- C8H10S4 in P21, monoclinic: HSE06+D3 calculated band gap 3.0 eV
- Be2Hg3Se2Te3 in R3m: HSEsol calculated band gap 0.4 eV
- ZnFe4Ta in F-43m, cubic: HISS calculated band gap 0.0 eV
- Bi2CuAuBa2 in P-6m2, hexagonal, at 6 GPa: HSE06 calculated band gap 0.0 eV
- NbNaI5Cl in P1, triclinic: M05-2X calculated band gap 3.7 eV
- C6N4 in P21/c, monoclinic, at 4 GPa: rev-vdW-DF2 calculated band gap 1.6 eV
- InPd5Co4 in P4/mmm, tetragonal: HSE06 (remark: doubtful: the cell isn't fully relaxed) calculated band gap 0.0 eV
- GaAs5 in Cc, monoclinic: optB88-vdW calculated band gap 0.6 eV
- Fe3CoNi8 in Cmmm, +1% biaxial strain in the (001) plane: HSE06 calculated band gap 0.0 eV
- CdZrF6 in P-31c: CAM-B3LYP calculated band gap 11.3 eV
- C6H6 in Pbca, orthorhombic, +0.75% biaxial strain in the (010) plane: HSE06+D3(BJ) calculated band gap 5.5 eV; vs experimental value: unstrained C6H6 (Pbca): band gap 7.6 eV (lower end of the quoted range of measured gaps)
- HfTe3 in Cmcm: rev-vdW-DF2 calculated band gap 0.0 eV
- Sr3Sb2P in P-62m: HSE06 calculated band gap 0.5 eV
- Sn3CdMg2O6 in Cm, monoclinic: HSE06 calculated band gap 2.4 eV
- AlNa2H5 in P4/mmm, tetragonal, +3.6% biaxial strain in the (110) plane, other dimensions held: r²SCAN calculated band gap 2.4 eV
- rock-salt HgTe in Fm-3m, cubic, at 1 GPa: WC calculated band gap 0.0 eV; vs experimental value: HgTe (F-43m) at ambient pressure: band gap 0 eV (a semimetal, at an unstated temperature)
- W2Hf in P63/mmc, hexagonal: HSE06 calculated band gap 0.0 eV
- Zr2Ir2SnAl in P-6m2: LDA calculated band gap 0.0 eV
- Ta2MoOs in Fm-3m, +4.5% biaxial strain in the (111) plane: r²SCAN calculated band gap 0.0 eV
- VTiO4 in I-4m2, tetragonal, -1.5% biaxial strain in the (001) plane: r²SCAN calculated band gap 0.0 eV
- In2NAs in R3m: r²SCAN calculated band gap 0.0 eV
- PtRh2Y3 in P4/mmm, tetragonal, on the lattice of Sc3Rh2Pt: PBEsol calculated band gap 0.0 eV
- C24H28N2O4 in C2/c, monoclinic: mTASK calculated band gap 2.3 eV
- GaRuF6 in R-3, rhombohedral: HSE06 calculated band gap 2.8 eV